DD-r2SCANH predicts that Al3P2As (space group Imm2, no. 44) (P = 3 GPa) has a calculated band gap of 2.3 eV.

DFT-HSE06 gives Ac2SeSBr2 (space group P-4m2) a calculated band gap of 3.8 eV.

evGW0@r2SCAN predicts that B2NP (space group P-4m2) (+3% biaxial strain in the (110) plane) has a calculated band gap of 1.9 eV.

Experimentally, InAgTe2 (chalcopyrite, I-42d) at ambient pressure has a band gap of 0.95 eV. DFT-HSE06 predicts that InAgTe2 (space group I-42d, no. 122) (P = 0.5 GPa) has a calculated band gap of 1.0 eV.

MS2 gives orthorhombic IrV (uniaxially strained by -2.4% along [010]) a calculated band gap of 0.0 eV.

As measured, HgS (F-43m) has an optical gap of 0.54 eV (film, absorption edge from transmission and reflection). DFT-HSE06 predicts that zinc blende HgS has a calculated band gap of 0.4 eV.

DFT-PBEsol gives HfLa2SrO6 (space group R3, no. 146) a calculated band gap of 4.1 eV.

mBJ gives AgIn2PSe2 (space group I-4m2) (+1% biaxial strain in the (001) plane, other dimensions held) a calculated band gap of 0.9 eV.